DFT results

WC predicts that ZnSr2N2 (I4/mmm) has a calculated band gap E_g of 0.8 eV.
When unstrained CdBr2 (R-3m) is measured, the band gap is 4.5 eV. r²SCAN+D3(BJ) gives CdCl2-type CdBr2 (under uniaxial strain of +1.5% in the [11-20] direction) a calculated band gap E_g of 3.4 eV.
Experimentally, LiO (P63/mmc) at ambient pressure has an optical gap of 3.0 eV (powder, 295 K, UV/Vis diffuse reflectance). DFT (PBEsol) predicts that hexagonal LiO (at a pressure of 6 GPa) has a calculated band gap E_g of 2.2 eV.
In the lab, AlH3 (R-3c) at ambient pressure shows an optical gap of 3.72 eV (powder, UV-vis diffuse reflectance absorption edge). DFT (PBE) predicts that α-AlH3 (at a pressure of 20 GPa) has a calculated band gap E_g of 3.0 eV.
HSE06@PBE gives chalcopyrite NaPN2 ((001) plane strained biaxially by +3%) a calculated band gap E_g of 6.0 eV.
WC predicts that In2CuAg (P-3m1) has a calculated band gap E_g of 0.0 eV.
When RhCuO2 (R-3m) is measured, the optical gap is 1.9 eV (roughly, at an unstated temperature, by diffuse reflectance, on a powder). HSE06 hybrid DFT predicts that delafossite RhCuO2 (R-3m) has a calculated band gap E_g of 2.3 eV.
In the lab, InAgTe2 (I-42d) shows a band gap of 1.0 eV (approximate). DFT (PBE) gives InAgTe2 (I-42d) (remark: doubtful: the gap is so narrow that the bands may be crossed or inverted) a calculated band gap E_g of 0.1 eV.
PW91 gives MoHfN2 (P-6m2) a calculated band gap E_g of 0.0 eV.
DFT (PBE) predicts that W3ZrN4 (Pm-3m) (lattice parameters set to ZrTi3N4 values) has a calculated band gap E_g of 0.0 eV.
HSE06@PBE predicts that ordered K0.25Li0.75I (Pm-3m) has a calculated band gap E_g of 4.6 eV.
WC gives NiAs-type TiAs a calculated band gap E_g of 0.0 eV.